Relaxed structures from a DFT study of interstitial K in BAs (F-43m)

They can include metastable forms and reference structures, such as a clean host or a free molecule. Learned potentials proposed many of the starting structures, and made any amorphous part.

A periodic cell (As27B27K, charge +1), relaxed in r2SCAN with forces of up to 0.21 eV/Å left:
55
Lattice="-7.1767 0 7.1767 0 7.1767 7.1767 -7.1767 7.1767 0" pbc="T T T"
B -2.374 2.374 0.043
B -4.801 4.801 0.043
B -7.176 7.175 0.017
B -2.379 0.039 2.387
B -4.782 2.394 2.4
B -0.039 2.378 2.385
B -7.135 4.798 2.385
B -2.393 4.781 2.4
B -4.797 7.136 2.387
As -3.588 3.587 3.586
As -5.976 5.976 3.589
As -8.377 8.376 3.589
B -4.804 0.036 4.812
B -7.141 2.371 4.812
B -2.394 2.395 4.786
B -4.782 4.779 4.786
B -0.035 4.804 4.812
B -2.372 7.139 4.812
B -7.176 7.176 4.78
B -9.476 4.876 4.884
B -4.873 9.472 4.883
As -5.977 3.589 5.975
As -8.329 6.021 6.016
As -3.591 5.975 5.975
As -6.022 8.33 6.016
As -10.762 8.377 5.975
As -8.376 10.763 5.975
B -4.8 2.376 7.143
B -2.375 4.799 7.142
B -7.177 4.777 7.179
B -9.575 7.175 7.179
B -4.778 7.176 7.179
B -7.175 9.575 7.179
As -10.764 10.764 8.209
As -6.024 6.023 8.323
As -8.329 8.329 8.323
As -8.375 3.591 8.375
As -10.759 5.977 8.375
As -13.153 8.375 8.38
As -3.593 8.375 8.375
As -5.978 10.76 8.375
As -8.376 13.153 8.381
B -4.887 4.888 9.472
B -9.467 9.465 9.472
B -7.177 7.176 9.579
As -8.375 5.976 10.761
As -10.756 8.211 10.769
As -5.978 8.375 10.761
As -13.315 10.772 10.768
K -10.765 10.766 10.763
As -8.214 10.758 10.768
As -10.774 13.317 10.768
As -8.372 8.37 13.163
As -13.157 13.158 13.162
As -10.764 10.764 13.315

A periodic cell (As27B27K, charge -1), relaxed in r2SCAN with forces of up to 0.14 eV/Å left:
55
Lattice="-7.1767 0 7.1767 0 7.1767 7.1767 -7.1767 7.1767 0" pbc="T T T"
B -7.172 7.185 0.018
B -2.381 2.388 0.066
B -4.804 4.804 0.05
B -2.384 0.047 2.408
B -4.794 2.4 2.406
B -0.053 2.384 2.391
B -7.15 4.81 2.402
B -2.404 4.792 2.416
B -4.816 7.148 2.398
As -3.591 3.597 3.599
As -5.993 5.993 3.598
As -8.381 8.378 3.595
B -4.806 0.038 4.816
B -7.155 2.394 4.815
B -4.797 4.791 4.799
B -0.044 4.812 4.823
B -7.18 7.194 4.81
B -2.393 7.157 4.822
B -4.942 9.471 4.846
B -9.578 9.574 4.803
B -9.476 4.912 4.943
As -5.992 3.599 5.987
As -8.345 6.04 6.045
As -3.595 5.99 5.99
As -10.772 8.385 5.987
As -6.033 8.353 6.023
As -8.388 10.775 5.989
B -4.811 2.388 7.159
B -7.186 4.798 7.198
B -2.394 4.802 7.168
B -9.586 7.194 7.208
B -4.796 7.19 7.197
B -7.185 9.588 7.201
As -10.766 10.771 8.232
As -6.037 6.027 8.339
As -8.386 3.592 8.384
As -10.776 5.989 8.385
As -8.358 8.35 8.35
As -13.171 8.382 8.375
As -3.588 8.382 8.381
As -5.988 10.777 8.377
As -8.388 13.165 8.385
B -4.94 4.871 9.495
B -9.49 9.468 9.517
B -7.186 7.192 9.591
As -13.367 10.767 10.748
As -8.389 5.99 10.778
As -10.774 8.229 10.762
As -5.987 8.382 10.771
K -10.805 10.803 10.794
As -8.252 10.781 10.781
As -10.741 13.332 10.785
As -8.387 8.381 13.17
As -13.162 13.154 13.157
As -10.721 10.8 13.328

A periodic cell (As27B27K, charge -1, atomic moments summing to 0.9 μB), relaxed in r2SCAN with forces of up to 0.23 eV/Å left:
55
Lattice="-7.1767 0 7.1767 0 7.1767 7.1767 -7.1767 7.1767 0" pbc="T T T"
B -2.375 2.378 0.042
B -4.8 4.797 0.042
B -7.176 7.176 0.013
B -2.375 0.035 2.392
B -4.779 2.392 2.401
B -0.039 2.377 2.386
B -7.136 4.798 2.386
B -2.396 4.783 2.401
B -4.801 7.139 2.392
As -3.588 3.588 3.586
As -5.978 5.983 3.59
As -8.374 8.369 3.589
B -4.797 0.029 4.806
B -7.143 2.376 4.812
B -4.781 4.784 4.79
B -0.032 4.799 4.812
B -2.378 7.147 4.806
B -7.176 7.176 4.792
B -9.571 9.567 4.79
B -9.461 4.873 4.884
B -4.892 9.478 4.881
As -5.981 3.59 5.977
As -8.336 6.017 6.019
As -3.587 5.98 5.975
As -6.016 8.334 6.019
As -10.765 8.372 5.975
As -8.371 10.762 5.976
B -4.801 2.378 7.144
B -2.375 4.797 7.144
B -7.179 4.781 7.186
B -9.576 7.176 7.188
B -4.776 7.175 7.188
B -7.173 9.571 7.186
As -10.765 10.764 8.204
As -6.02 6.018 8.329
As -8.333 8.334 8.329
As -8.376 3.588 8.373
As -10.769 5.979 8.373
As -13.155 8.375 8.373
As -3.583 8.373 8.373
As -5.976 10.764 8.373
As -8.374 13.153 8.373
B -4.896 4.865 9.476
B -9.457 9.486 9.476
B -7.176 7.176 9.583
As -8.373 5.981 10.764
As -10.775 8.218 10.764
As -5.979 8.371 10.764
As -13.321 10.764 10.755
K -10.765 10.764 10.762
As -8.208 10.764 10.755
As -10.755 13.311 10.764
As -8.372 8.375 13.155
As -13.157 13.153 13.155
As -10.764 10.765 13.306

A periodic cell (As27B27K, charge -3), relaxed in r2SCAN with forces of up to 0.12 eV/Å left:
55
Lattice="-7.1767 0 7.1767 0 7.1767 7.1767 -7.1767 7.1767 0" pbc="T T T"
B -2.377 2.381 0.042
B -4.799 4.795 0.041
B -7.177 7.176 0.014
B -2.375 0.038 2.398
B -4.778 2.394 2.403
B -0.035 2.38 2.386
B -7.141 4.796 2.386
B -2.398 4.781 2.403
B -4.801 7.138 2.397
As -3.588 3.588 3.584
As -5.977 5.984 3.586
As -8.375 8.366 3.586
B -4.788 0.026 4.801
B -7.144 2.376 4.813
B -4.781 4.785 4.795
B -0.031 4.799 4.813
B -2.387 7.149 4.801
B -7.176 7.175 4.795
B -9.571 9.566 4.795
B -9.438 4.87 4.885
B -4.91 9.481 4.888
As -5.984 3.585 5.978
As -8.34 6.013 6.017
As -3.585 5.983 5.976
As -6.012 8.337 6.018
As -10.767 8.368 5.976
As -8.368 10.767 5.978
B -4.799 2.378 7.148
B -2.377 4.797 7.149
B -7.179 4.787 7.189
B -9.573 7.177 7.196
B -4.779 7.173 7.196
B -7.173 9.565 7.188
As -10.765 10.764 8.195
As -6.02 6.013 8.335
As -8.334 8.339 8.334
As -8.374 3.584 8.369
As -10.773 5.979 8.37
As -13.156 8.371 8.367
As -3.58 8.372 8.37
As -5.978 10.768 8.368
As -8.374 13.157 8.367
B -4.923 4.841 9.478
B -9.433 9.508 9.477
B -7.176 7.177 9.59
As -13.334 10.766 10.74
As -8.194 10.764 10.743
As -8.371 5.985 10.765
As -10.798 8.214 10.766
As -5.981 8.367 10.765
K -10.765 10.765 10.762
As -10.731 13.315 10.767
As -8.371 8.377 13.149
As -13.158 13.153 13.15
As -10.766 10.763 13.302

A periodic cell (As27B27K, charge -3, atomic moments summing to 0.9 μB), relaxed in r2SCAN:
55
Lattice="-7.1767 0 7.1767 0 7.1767 7.1767 -7.1767 7.1767 0" pbc="T T T"
B -2.376 2.381 0.042
B -4.8 4.794 0.042
B -7.176 7.176 0.011
B -2.377 0.039 2.392
B -4.782 2.397 2.404
B -0.037 2.377 2.394
B -7.139 4.798 2.393
B -2.394 4.779 2.404
B -4.799 7.137 2.392
As -3.588 3.588 3.585
As -5.984 5.979 3.587
As -8.369 8.373 3.588
B -4.796 0.026 4.81
B -7.147 2.382 4.805
B -4.787 4.781 4.794
B -0.028 4.793 4.805
B -2.379 7.148 4.81
B -7.176 7.176 4.794
B -9.566 9.571 4.794
B -9.459 4.898 4.88
B -4.893 9.453 4.88
As -5.982 3.586 5.975
As -8.339 6.012 6.017
As -3.585 5.982 5.977
As -6.013 8.339 6.017
As -10.768 8.369 5.977
As -8.37 10.766 5.975
B -4.799 2.378 7.15
B -2.376 4.797 7.15
B -7.176 4.781 7.192
B -9.567 7.176 7.192
B -4.786 7.175 7.192
B -7.176 9.57 7.193
As -10.764 10.764 8.199
As -6.012 6.016 8.333
As -8.34 8.335 8.333
As -8.375 3.581 8.367
As -10.769 5.978 8.37
As -13.157 8.373 8.365
As -3.583 8.374 8.37
As -5.978 10.771 8.367
As -8.373 13.156 8.366
B -4.875 4.886 9.481
B -9.477 9.465 9.481
B -7.176 7.176 9.589
As -8.37 5.984 10.765
As -10.779 8.201 10.751
As -5.982 8.368 10.765
As -13.324 10.743 10.757
K -10.764 10.764 10.764
As -8.205 10.785 10.757
As -10.749 13.327 10.751
As -8.376 8.373 13.15
As -13.153 13.156 13.15
As -10.765 10.764 13.306

A periodic cell (As27B27K, charge -2, atomic moments summing to 0.4 μB), relaxed in r2SCAN with forces of up to 0.10 eV/Å left:
55
Lattice="-7.1767 0 7.1767 0 7.1767 7.1767 -7.1767 7.1767 0" pbc="T T T"
B -7.18 7.185 0.022
B -2.382 2.389 0.06
B -4.806 4.803 0.052
B -2.384 0.046 2.409
B -4.792 2.402 2.41
B -0.05 2.386 2.394
B -7.151 4.809 2.403
B -2.407 4.793 2.416
B -4.813 7.149 2.405
As -3.595 3.598 3.597
As -5.99 5.995 3.599
As -8.385 8.377 3.597
B -4.803 0.038 4.814
B -7.155 2.392 4.82
B -4.795 4.793 4.804
B -0.045 4.811 4.823
B -7.183 7.191 4.811
B -2.396 7.161 4.818
B -9.581 9.576 4.806
B -9.465 4.896 4.926
B -4.938 9.479 4.864
As -5.994 3.599 5.989
As -8.352 6.033 6.04
As -3.596 5.993 5.989
As -10.776 8.382 5.988
As -6.03 8.353 6.026
As -8.384 10.776 5.99
B -4.811 2.389 7.159
B -7.189 4.799 7.199
B -2.392 4.806 7.164
B -9.587 7.194 7.211
B -4.796 7.189 7.203
B -7.186 9.583 7.204
As -10.776 10.777 8.216
As -6.035 6.025 8.343
As -8.387 3.593 8.383
As -10.781 5.989 8.384
As -13.167 8.381 8.375
As -8.356 8.354 8.352
As -3.588 8.381 8.382
As -5.99 10.778 8.381
As -8.386 13.165 8.382
B -4.94 4.86 9.493
B -9.472 9.5 9.508
B -7.188 7.192 9.596
As -8.386 5.995 10.778
As -10.798 8.225 10.773
As -5.99 8.38 10.775
As -13.358 10.771 10.752
K -10.789 10.791 10.782
As -8.226 10.781 10.77
As -10.742 13.327 10.784
As -8.384 8.383 13.164
As -13.165 13.157 13.158
As -10.742 10.791 13.318

A periodic cell (As27B27K, charge -2, atomic moments summing to 1.3 μB), relaxed in r2SCAN:
55
Lattice="-7.1767 0 7.1767 0 7.1767 7.1767 -7.1767 7.1767 0" pbc="T T T"
B -0.011 0.009 0.02
B -2.386 2.391 0.05
B -4.814 4.807 0.053
B -2.389 0.048 2.405
B -4.793 2.407 2.412
B -0.048 2.388 2.407
B -7.152 4.809 2.409
B -2.405 4.788 2.412
B -4.811 7.149 2.405
As -3.599 3.597 3.597
As -5.994 5.988 3.602
As -8.381 8.384 3.601
B -4.808 0.041 4.819
B -7.159 2.394 4.814
B -2.402 2.404 4.801
B -4.797 4.792 4.801
B -0.043 4.805 4.816
B -7.189 7.186 4.801
B -2.393 7.159 4.819
B -9.482 4.902 4.905
B -4.902 9.473 4.9
As -5.994 3.598 5.987
As -8.351 6.027 6.031
As -3.599 5.994 5.989
As -6.031 8.348 6.029
As -10.778 8.381 5.99
As -8.382 10.775 5.988
B -4.811 2.391 7.156
B -7.187 4.794 7.201
B -2.39 4.808 7.156
B -9.581 7.189 7.203
B -4.799 7.187 7.201
B -7.191 9.582 7.203
As -10.779 10.778 8.215
As -8.383 3.592 8.381
As -10.781 5.989 8.387
As -6.026 6.03 8.352
As -13.167 8.384 8.381
As -8.357 8.35 8.352
As -3.594 8.383 8.385
As -5.993 10.781 8.384
As -8.384 13.165 8.381
B -4.88 4.898 9.482
B -9.502 9.481 9.482
B -7.191 7.19 9.6
As -8.382 5.995 10.778
As -10.793 8.217 10.77
As -5.995 8.38 10.779
As -13.336 10.753 10.779
K -10.778 10.778 10.782
As -8.222 10.799 10.781
As -10.764 13.337 10.769
As -8.386 8.383 13.164
As -13.164 13.166 13.163
As -10.776 10.778 13.328

A periodic cell (As27B27K, atomic moments summing to 0.4 μB), relaxed in r2SCAN with forces of up to 0.20 eV/Å left:
55
Lattice="-7.1767 0 7.1767 0 7.1767 7.1767 -7.1767 7.1767 0" pbc="T T T"
B -2.375 2.376 0.044
B -4.801 4.799 0.045
B -7.176 7.176 0.014
B -2.373 0.039 2.389
B -4.783 2.393 2.401
B -0.038 2.373 2.388
B -7.137 4.802 2.387
B -2.393 4.781 2.401
B -4.803 7.135 2.389
As -3.588 3.587 3.587
As -5.982 5.981 3.588
As -8.37 8.37 3.588
B -4.801 0.033 4.81
B -7.142 2.375 4.81
B -4.784 4.783 4.789
B -0.034 4.8 4.81
B -2.374 7.142 4.81
B -7.176 7.176 4.796
B -9.568 9.568 4.79
B -9.467 4.885 4.88
B -4.884 9.466 4.88
As -5.978 3.588 5.975
As -8.333 6.017 6.021
As -3.59 5.978 5.975
As -6.019 8.334 6.021
As -10.763 8.374 5.975
As -8.375 10.763 5.975
B -4.799 2.377 7.147
B -2.376 4.799 7.147
B -7.178 4.776 7.186
B -9.575 7.175 7.186
B -4.778 7.177 7.186
B -7.175 9.576 7.186
As -10.764 10.764 8.208
As -6.021 6.02 8.323
As -8.332 8.332 8.323
As -8.375 3.586 8.373
As -10.765 5.977 8.373
As -13.154 8.374 8.373
As -3.587 8.375 8.373
As -5.977 10.765 8.373
As -8.375 13.154 8.373
B -4.888 4.888 9.485
B -9.466 9.465 9.486
B -7.176 7.176 9.579
As -8.375 5.977 10.76
As -10.766 8.21 10.76
As -5.978 8.374 10.76
As -13.316 10.765 10.758
K -10.765 10.765 10.761
As -8.213 10.764 10.758
As -10.764 13.317 10.759
As -8.373 8.373 13.155
As -13.155 13.155 13.155
As -10.764 10.764 13.306

A periodic cell (As27B27K, atomic moments summing to 0.6 μB), relaxed in r2SCAN with forces of up to 0.11 eV/Å left:
55
Lattice="-7.1767 0 7.1767 0 7.1767 7.1767 -7.1767 7.1767 0" pbc="T T T"
B -4.781 2.372 2.428
B -2.397 4.756 2.412
B -7.129 4.852 2.459
B -9.474 7.204 2.459
As -5.735 6.109 3.513
As -8.215 8.603 3.515
As -3.573 3.581 3.603
B -6.297 8.038 4.39
B -5.053 9.278 4.494
K -8.04 6.295 4.702
B -4.746 4.81 4.791
B -9.517 9.586 4.788
As -5.985 3.605 5.943
As -10.723 8.346 5.941
As -3.566 5.986 5.998
As -8.343 10.767 5.997
As -6.22 8.111 6.352
As -9.12 5.209 6.593
B -4.744 2.408 7.115
B -7.194 4.715 7.168
B -9.616 7.137 7.17
B -14.333 7.176 7.164
B -2.454 9.476 7.175
B -4.855 11.878 7.174
B -9.532 11.975 7.196
B -4.742 7.101 7.28
B -7.232 9.587 7.282
As -8.403 3.528 8.348
As -13.112 8.396 8.302
As -10.742 10.768 8.349
As -10.802 5.927 8.351
As -6.012 5.922 8.364
As -8.413 8.32 8.364
As -3.566 8.322 8.44
As -6.008 10.762 8.439
As -8.329 13.177 8.396
B -7.125 2.494 9.437
B -11.843 7.201 9.435
B -4.763 4.798 9.536
B -9.537 9.566 9.54
B -7.186 7.147 9.566
As -10.704 8.354 10.663
As -13.15 10.809 10.663
As -8.38 5.955 10.761
As -5.991 8.344 10.766
As -8.383 10.737 10.77
As -10.772 13.131 10.767
B -9.566 7.172 11.945
B -9.829 11.681 11.942
B -14.336 11.945 11.943
B -7.179 9.552 11.961
B -11.959 14.332 11.96
As -8.38 8.351 13.148
As -11.05 10.457 13.105
As -13.158 13.13 13.148

A periodic cell (As27B27K, charge -1), relaxed in r2SCAN with forces of up to 0.19 eV/Å left:
55
Lattice="-7.1767 0 7.1767 0 7.1767 7.1767 -7.1767 7.1767 0" pbc="T T T"
B -4.776 2.378 2.423
B -2.397 4.756 2.415
B -7.117 4.855 2.454
B -9.474 7.216 2.452
As -5.735 6.133 3.526
As -8.193 8.603 3.529
As -3.572 3.582 3.607
B -6.244 8.089 4.476
B -5.026 9.301 4.456
K -8.055 6.284 4.666
B -4.742 4.818 4.787
B -9.508 9.59 4.787
As -5.981 3.615 5.946
As -10.713 8.35 5.945
As -3.573 6.001 6
As -8.326 10.761 6.003
As -6.449 7.883 6.416
As -9.11 5.22 6.605
B -4.74 2.412 7.114
B -7.183 4.725 7.179
B -9.605 7.149 7.182
B -14.331 7.18 7.161
B -2.464 9.483 7.168
B -4.851 11.868 7.168
B -9.527 11.981 7.183
B -4.766 7.117 7.268
B -7.213 9.565 7.27
As -8.408 3.531 8.341
As -10.801 5.922 8.343
As -13.11 8.4 8.302
As -10.732 10.775 8.347
As -5.989 5.923 8.373
As -8.405 8.34 8.372
As -3.578 8.324 8.42
As -6.008 10.753 8.422
As -8.328 13.179 8.393
B -7.127 2.497 9.436
B -11.839 7.202 9.433
B -4.76 4.805 9.537
B -9.526 9.568 9.539
B -7.18 7.149 9.571
As -10.695 8.371 10.644
As -13.135 10.813 10.646
As -8.378 5.956 10.761
As -5.987 8.35 10.768
As -8.383 10.739 10.77
As -10.772 13.132 10.767
B -9.57 7.178 11.936
B -14.329 11.94 11.935
B -7.176 9.558 11.963
B -9.838 11.673 11.961
B -11.953 14.336 11.963
As -8.384 8.355 13.146
As -11.079 10.43 13.087
As -13.156 13.127 13.147

A periodic cell (As27B27K, atomic moments summing to 0.6 μB), relaxed in r2SCAN with forces of up to 0.19 eV/Å left:
55
Lattice="-7.1767 0 7.1767 0 7.1767 7.1767 -7.1767 7.1767 0" pbc="T T T"
B -7.189 7.176 0.016
B -2.408 0.072 2.35
B -4.796 7.133 2.481
B -2.127 4.525 2.683
As -8.308 8.525 3.344
As -6.074 6.011 3.619
As -3.939 3.458 3.719
B -1.998 3.299 3.9
B -7.178 2.39 4.803
B -9.579 4.796 4.796
B -4.895 4.832 4.837
B -7.262 7.271 4.751
K -9.533 8.759 5.632
As -8.313 11.035 5.82
As -3.622 6.024 5.947
As -6.022 8.43 5.934
As -5.977 3.558 6.025
As -8.399 5.981 6.005
As -11.387 7.65 6.729
B -2.409 4.845 7.128
B -4.817 7.228 7.14
B -7.268 9.623 7.09
B -9.561 2.416 7.176
B -7.155 4.811 7.167
B -11.947 9.567 7.247
B -4.799 11.906 7.238
B -9.573 6.956 7.439
As -8.301 3.594 8.319
As -3.628 8.417 8.344
As -10.725 10.78 8.332
As -6.077 10.756 8.345
As -5.963 6.015 8.354
As -13.143 8.356 8.417
As -8.392 8.37 8.385
As -8.411 13.189 8.351
As -10.746 5.735 8.635
B -7.05 2.445 9.461
B -4.721 4.836 9.535
B -4.907 9.537 9.529
B -7.151 7.216 9.559
B -9.574 9.58 9.577
B -7.233 11.98 9.568
As -13.097 10.821 10.71
As -8.292 6.047 10.756
As -10.768 8.376 10.771
As -5.985 8.352 10.791
As -8.383 10.767 10.779
As -10.728 13.207 10.761
B -7.049 4.908 11.9
B -11.96 9.602 11.943
B -9.555 7.193 11.951
B -11.954 14.312 11.981
As -8.375 8.373 13.166
As -10.773 10.773 13.164
As -13.147 13.131 13.172

A periodic cell (As64B64K, atomic moments summing to 0.6 μB), relaxed in r2SCAN:
129
Lattice="-9.5689 0 9.5689 0 9.5689 9.5689 -9.5689 9.5689 0" pbc="T T T"
B -4.784 2.397 2.415
B -7.126 4.864 2.435
B -9.492 7.227 2.433
B -11.954 9.568 2.415
As -5.696 6.14 3.478
As -8.222 8.653 3.477
As -3.574 3.6 3.591
As -10.753 10.78 3.592
B -6.264 8.089 4.364
B -5.011 9.339 4.467
K -8.007 6.337 4.665
B -7.177 2.389 4.795
B -4.74 4.828 4.781
B -11.96 7.171 4.797
B -14.349 9.569 4.788
B -9.521 9.612 4.779
B -11.946 11.975 4.788
As -5.98 3.626 5.956
As -3.567 6.006 5.995
As -10.729 8.373 5.956
As -13.145 10.777 5.969
As -8.348 10.786 5.997
As -10.753 13.171 5.988
As -6.177 8.182 6.318
As -9.047 5.302 6.665
B -4.773 2.419 7.147
B -11.931 9.579 7.146
B -7.171 4.7 7.233
B -14.345 7.178 7.168
B -9.646 7.181 7.234
B -2.458 9.52 7.153
B -4.833 11.891 7.152
B -9.55 11.979 7.187
B -11.943 14.371 7.187
B -4.759 7.119 7.271
B -7.234 9.592 7.278
As -13.133 8.387 8.339
As -15.537 10.787 8.339
As -8.374 3.508 8.43
As -6 5.931 8.408
As -10.842 5.983 8.434
As -8.422 8.36 8.413
As -3.584 8.351 8.422
As -10.749 10.772 8.364
As -6.002 10.772 8.425
As -13.151 13.173 8.364
As -8.36 13.176 8.392
As -10.749 15.563 8.391
B -16.726 7.195 9.546
B -14.315 9.604 9.5
B -11.94 11.98 9.547
B -4.799 14.325 9.549
B -9.586 4.764 9.601
B -11.981 7.199 9.57
B -7.194 7.16 9.584
B -9.583 9.568 9.588
B -4.793 9.558 9.597
B -0.023 9.553 9.55
B -16.728 11.936 9.564
B -2.412 11.94 9.569
B -7.185 11.981 9.613
B -14.352 14.337 9.584
B -9.547 14.375 9.591
B -11.942 16.736 9.61
As -13.114 5.948 10.676
As -15.504 8.421 10.681
As -17.973 10.81 10.68
As -13.13 10.791 10.731
As -10.78 3.577 10.77
As -8.388 5.969 10.779
As -10.765 8.375 10.755
As -5.992 8.361 10.779
As -8.382 10.766 10.781
As -3.594 10.76 10.786
As -15.554 13.157 10.752
As -10.75 13.171 10.765
As -5.978 13.182 10.805
As -13.156 15.54 10.78
As -8.335 15.589 10.778
As -10.744 17.945 10.803
B -14.194 7.21 11.772
B -16.712 9.728 11.776
B -9.57 2.392 11.946
B -11.961 4.781 11.947
B -11.908 9.599 11.916
B -14.322 12.008 11.917
B -9.574 7.177 11.96
B -7.182 9.565 11.971
B -9.567 11.971 11.966
B -16.745 14.347 11.96
B -11.948 14.351 11.967
B -14.354 16.737 11.971
As -13.079 8.377 13.032
As -15.55 10.844 13.039
As -10.768 5.979 13.148
As -17.945 13.156 13.149
As -8.38 8.37 13.159
As -10.771 10.765 13.155
As -5.984 10.765 13.165
As -13.156 13.151 13.156
As -8.381 13.151 13.182
As -15.552 15.541 13.16
As -10.769 15.537 13.186
As -13.156 17.937 13.166
B -9.567 4.786 14.346
B -11.958 7.189 14.328
B -9.575 9.565 14.35
B -12.1 11.813 14.34
B -16.732 11.964 14.33
B -7.177 7.173 14.35
B -9.764 14.143 14.403
B -14.352 14.344 14.351
As -10.775 8.37 15.54
As -13.335 10.586 15.482
As -15.552 13.149 15.541
As -17.941 15.551 15.546
As -15.548 17.94 15.545
As -8.384 10.754 15.553
As -10.944 12.973 15.58
As -13.163 15.536 15.555
B -9.569 7.177 16.739
B -7.171 9.57 16.735
B -16.742 14.352 16.739
B -9.607 11.889 16.769
B -12.023 14.308 16.771
As -10.821 10.714 17.932
As -13.207 13.101 17.929
As -15.543 15.55 17.928
As -17.942 17.947 17.928

A periodic cell (As27B27K, charge -1), relaxed in r2SCAN with forces of up to 0.13 eV/Å left:
55
Lattice="-7.1767 0 7.1767 0 7.1767 7.1767 -7.1767 7.1767 0" pbc="T T T"
B -2.406 4.754 2.372
B -7.182 9.489 2.439
As -3.631 3.595 3.525
As -6.029 6.006 3.516
As -8.464 8.334 3.526
B -7.116 2.421 4.705
B -2.453 2.382 4.742
B -4.803 4.834 4.694
B -7.301 7.121 4.707
B -7.181 11.876 4.838
B -4.474 9.303 5.004
As -3.554 6.13 5.701
As -5.95 3.618 5.932
As -8.393 5.926 5.949
As -10.782 8.349 5.96
As -8.462 10.758 5.971
B -4.491 8.116 6.201
As -6.44 7.936 6.326
B -4.802 2.384 7.149
B -9.432 2.491 7.078
B -7.178 4.725 7.142
B -2.487 4.851 7.089
B -9.572 7.147 7.157
B -7.289 9.573 7.176
K -4.718 6.341 8.019
As -3.549 8.625 8.141
As -10.769 5.952 8.342
As -13.165 8.36 8.35
As -6.021 10.775 8.275
As -8.423 13.187 8.281
As -8.35 3.535 8.357
As -8.379 8.341 8.381
As -10.801 10.742 8.365
As -6.619 5.247 9.071
B -2.488 7.215 9.436
B -11.945 7.177 9.532
B -9.553 9.57 9.513
B -4.803 9.61 9.47
B -7.204 11.987 9.48
B -7.176 7.164 9.601
B -11.995 11.701 9.815
As -10.674 8.36 10.665
As -5.944 8.37 10.677
As -8.359 10.78 10.696
As -10.792 13.129 10.738
As -8.351 5.928 10.776
As -13.108 10.449 11.044
B -9.444 7.197 11.823
B -4.796 7.168 11.928
B -9.552 11.977 11.904
As -8.312 8.403 13.064
As -10.658 10.807 13.088
As -13.16 13.134 13.126
B -7.174 7.186 14.301
B -11.936 11.944 14.293

A periodic cell (As64B64K, charge -1), relaxed in r2SCAN:
129
Lattice="-9.5689 0 9.5689 0 9.5689 9.5689 -9.5689 9.5689 0" pbc="T T T"
B -4.788 2.391 2.409
B -7.118 4.867 2.433
B -9.491 7.237 2.429
B -11.959 9.564 2.409
As -5.695 6.162 3.495
As -8.199 8.65 3.491
As -3.581 3.596 3.587
As -10.757 10.772 3.59
B -4.992 9.357 4.41
B -6.198 8.144 4.461
K -8.017 6.321 4.632
B -2.383 2.399 4.78
B -4.743 4.827 4.774
B -9.519 9.609 4.773
As -5.985 3.625 5.952
As -3.585 6.017 5.992
As -10.727 8.367 5.952
As -13.149 10.771 5.966
As -8.34 10.773 5.996
As -10.761 13.165 5.983
As -6.441 7.93 6.403
As -9.047 5.302 6.656
B -4.779 2.416 7.141
B -2.475 9.513 7.143
B -11.933 9.572 7.14
B -4.84 11.875 7.141
B -7.175 4.693 7.235
B -2.384 4.804 7.175
B -9.65 7.176 7.236
B -9.552 11.971 7.175
B -4.794 7.117 7.264
B -7.236 9.568 7.269
As -13.136 8.381 8.335
As -15.543 10.784 8.334
As -8.387 3.5 8.419
As -5.99 5.915 8.415
As -10.849 5.971 8.422
As -3.608 8.341 8.399
As -8.437 8.368 8.42
As -10.751 10.767 8.359
As -6.012 10.753 8.404
As -13.157 13.172 8.358
As -8.365 13.168 8.385
As -10.758 15.56 8.385
B -16.729 7.192 9.54
B -0.032 9.549 9.543
B -14.32 9.6 9.494
B -11.942 11.979 9.533
B -4.804 14.316 9.54
B -9.594 4.755 9.594
B -11.986 7.189 9.563
B -7.201 7.151 9.578
B -9.597 9.563 9.594
B -4.801 9.552 9.586
B -16.737 11.931 9.556
B -2.42 11.932 9.561
B -7.185 11.97 9.603
B -14.359 14.322 9.589
B -9.55 14.373 9.584
B -11.956 16.736 9.599
As -13.123 5.942 10.669
As -15.508 8.418 10.678
As -10.771 8.37 10.746
As -17.977 10.8 10.674
As -13.132 10.791 10.72
As -15.558 13.151 10.744
As -10.788 3.568 10.763
As -8.394 5.962 10.771
As -6.001 8.354 10.77
As -8.388 10.763 10.776
As -3.603 10.752 10.777
As -10.754 13.169 10.758
As -5.984 13.176 10.798
As -13.162 15.533 10.773
As -8.337 15.588 10.775
As -10.751 17.938 10.795
B -14.197 7.209 11.767
B -16.713 9.725 11.772
B -9.577 2.383 11.939
B -11.969 4.774 11.939
B -11.901 9.597 11.897
B -14.328 12.016 11.9
B -7.183 4.769 11.952
B -9.582 7.17 11.952
B -7.188 9.561 11.965
B -9.569 11.97 11.962
B -11.951 14.35 11.964
B -14.36 16.732 11.964
As -13.074 8.392 13.002
As -15.538 10.85 13.013
As -10.779 5.976 13.141
As -10.777 10.763 13.148
As -17.951 13.146 13.143
As -13.159 13.144 13.149
As -8.388 8.366 13.151
As -5.989 10.76 13.161
As -8.384 13.149 13.177
As -15.558 15.534 13.152
As -10.772 15.536 13.18
As -13.161 17.931 13.159
B -9.577 4.779 14.338
B -11.973 7.191 14.313
B -7.184 7.168 14.343
B -9.582 9.561 14.343
B -12.118 11.795 14.342
B -16.732 11.951 14.316
B -14.358 14.338 14.344
B -7.181 11.955 14.36
B -9.774 14.134 14.403
B -11.963 16.737 14.361
B -14.354 19.133 14.352
As -10.787 8.365 15.529
As -13.371 10.549 15.462
As -8.391 10.75 15.546
As -15.558 13.137 15.531
As -17.949 15.543 15.537
As -13.168 15.529 15.548
As -15.554 17.934 15.539
As -10.955 12.962 15.572
B -9.578 7.173 16.73
B -7.177 9.567 16.729
B -16.747 14.345 16.731
B -14.35 16.742 16.73
B -9.619 11.879 16.763
B -12.03 14.299 16.765
As -10.834 10.703 17.92
As -13.217 13.089 17.917
As -15.549 15.544 17.921
As -17.949 17.942 17.92
